First-principles data

DFT-r2SCAN gives ordered Zn0.5Cd0.5Se0.25S0.75 (P1, #1) (remark: without LO-TO splitting) a top zone-centre optical mode of 331 cm^-1.

DFT-HSE06 gives cubic SrNbO3 a computed bandgap energy of 0.0 eV.

DFT-HSE06 predicts that NiCuSb2 (nickel copper antimonide) (P-3m1, #164) (-1% biaxial strain in the (11-20) plane) has an average DOS within approximately ±0.2 eV of the Fermi level of 0.272 states/eV per atom, a Fermi-surface average of v_F of 9.540 10⁵ m/s, an energy relative to the unstrained structure of 1.921 meV/atom and an average in-plane stress (tensile positive) of -1.728 GPa.

AM05 gives ScNbSe4 (scandium niobium selenide) (P2/c, #13) an average DOS within approximately ±0.4 eV of the Fermi level of 0.337 states/eV per atom.

DFT-PBEsol predicts that CsK2BiO4 (cesium potassium bismuth oxide) (I-42m, #121) (at 5 GPa) has a computed direct gap E_g,dir of 1.934 eV.

DFT-PBEsol gives ordered Na0.5Li1.5BeS2 (Cm, #8) (at 4 GPa) a cell volume per atom of 14 Å3/atom.

DFT-HSE06 gives intermetallic Mo4Pt3Ir (Cmm2, #35) an average DOS within approximately ±0.2 eV of the Fermi level of 0.432 states/eV per atom.

PET-MAD-S 1.6 (machine-learned potential) predicts that intermetallic IrCu3 (I4/mmm, #139) has a cell volume per atom of 12 Å3/atom.

TPSS gives MgBe3Se3Te (Pmm2, #25) a computed bandgap energy of 2.2 eV.

DFT-PBEsol predicts that ordered Na0.5Li1.5SrSe2 (Cm, #8) (remark: without LO-TO splitting) has a top zone-centre optical mode of 352 cm^-1.

MACE-MPA-0 (machine-learned potential) predicts that ordered InAs0.8P0.2 (Imm2, #44) has a modulus of rigidity (Hill average) of 22.25 GPa, a modulus of elasticity (Hill average) of 58.95 GPa, a highest zone-center phonon frequency of the computed cell of 303.0 cm^-1, a Poisson's ratio (Voigt–Reuss–Hill average) of 0.325, a H_V (empirical estimate) of 3.359 GPa and a longitudinal sound speed in the polycrystalline material of 4.070 km/s.

TM predicts that intermetallic TiFe4Au (F-43m, #216) (remark: doubtful) has an average DOS within approximately ±0.4 eV of the Fermi level of 0.876 states/eV per atom, a spin polarization near the Fermi level of -39.25 % and a max. atomic spin moment m_s of 2.266 Bohr magnetons.

DFT-r2SCAN gives Hg5S4Te (I-4m2) a cell volume per atom of 28 Å3/atom.

DFT-r2SCAN predicts that magnesite (MgCO3) (R-3c) (at 5 GPa) has a cell volume per atom of 9 Å3/atom. Measurements on MgCO3 (R-3c) at ambient pressure find a volume of 9.32 Å³/atom (diffraction).

Tersoff (force field) gives ordered Si0.3Ge0.7 (R3m, #160) (+2% biaxial strain in the (0001) plane) a cell volume per atom of 22 Å3/atom.

vdW-DF-C09 gives TaVO5 (tantalum vanadium oxide) (P-1, #2) a cell volume per atom of 11 Å3/atom. Measurements on TaVO5 (Pnma) find a volume of 16.19 Å³/atom (diffraction).

rVV10 predicts that ordered In0.25Ga0.75Te0.5S0.5 (P3m1, #156) (+1.12% shear strain between [1-100] and [11-20]) (remark: without LO-TO splitting) has a top zone-centre optical mode of 275 cm^-1.

DFT-HSE06 predicts that InGa3P4 (Amm2) (on the lattice of InGa3As4) has a computed direct gap E_g,dir of 1.270 eV.

vdW-DF predicts that intermetallic ZrRuNiZn (Pmmm, #47) has an average DOS within approximately ±0.2 eV of the Fermi level of 0.201 states/eV per atom and a Fermi-surface average of v_F of 4.546 10⁵ m/s.

SG4 predicts that HfTaV2Ge2 (hafnium tantalum vanadium germanide) (P4mm, #99) has a formation energy from the elements of -0.6 eV atom⁻¹.

DFT-HSE06 predicts that intermetallic YScCu6 (P4/mmm, #123) has a cell volume per atom of 16 Å3/atom.

SCAN gives KPN2 (Fd-3m, #227) a computed bandgap energy of 3.1 eV.

WC gives intermetallic MoPt2Cu (Pmmm, #47) a computed bandgap energy of 0.0 eV.

DFT (LDA) predicts that intermetallic CaIn2Ga2 (P-3m1, #164) has an average DOS within approximately ±0.2 eV of the Fermi level of 0.363 states/eV per atom.

optPBE-vdW predicts that ZrSe5 (zirconium selenide) (Cmcm, #63) (-2.4% uniaxial strain along [001]) (remark: without LO-TO splitting) has a top zone-centre optical mode of 289 cm^-1.

DFT-HSE06 gives ordered In0.5Al0.5P0.75As0.25 (R3m, #160) (+1.5% biaxial strain in the (0001) plane) a computed direct gap E_g,dir of 1.613 eV, an energy relative to the unstrained structure of 5.195 meV/atom and an average in-plane stress (tensile positive) of 2.300 GPa.

DD-RSH-CAM predicts that Cs2BaSn2Te4 (C2/m) has a computed bandgap energy of 1.3 eV.

DFT-r2SCAN gives ordered PbSbO2Br0.5Cl0.5 (Amm2, #38) (+1.6% uniaxial strain along [001]) a unit cell dimension a of 5.468 angstrom, a unit cell dimension b of 5.647 angstrom, a c of 12.82 angstrom, a density of 7.025 g/cm³, an average distance from each atom to its closest neighbor of 2.409 angstrom and a shortest Cl–X distance (X in the first shell) of 3.175 angstrom.

PET-OMat-S (machine-learned potential) gives Y2S2Te (P-3m1, #164) an elastic constant C44 of 33.77 GPa, a Poisson's ratio (Voigt–Reuss–Hill average) of 0.336, a longitudinal sound speed in the polycrystalline material of 4.375 km/s, a polycrystalline transverse sound velocity of 2.176 km/s and a Debye temperature from elastic constants of 243.2 K.

r²SCAN+D3(BJ) gives Ba2SrNb2O8 (R-3m) an average electronic part of the relative permittivity of 3.521, a directionally averaged long-wavelength refractive index of 1.876 and a birefringence (n_e − n_o) of 0.046.

DFT-PBEsol predicts that SrVNO2 (P4mm, #99) (on the lattice of SrNbNO2) has a highest zone-center phonon frequency of the computed cell of 1004 cm^-1.

r²SCAN+D3(BJ) predicts that SiO2 (I-42d, #122) (+3% uniaxial strain along [110]) (remark: without LO-TO splitting) has a top zone-centre optical mode of 1132 cm^-1. Experiment gives unstrained SiO2 (rutile (stishovite), P42/mnm) a highest zone-centre phonon of 967 cm⁻¹ (Raman scattering).